Simulation summary

zinc-blende cadmium oxide by SevenNet-0 (machine-learned potential) => average volume per atom 17 Å3/atom; vs experiment: CdO (Fm-3m): volume 12.95 Å³/atom (diffraction)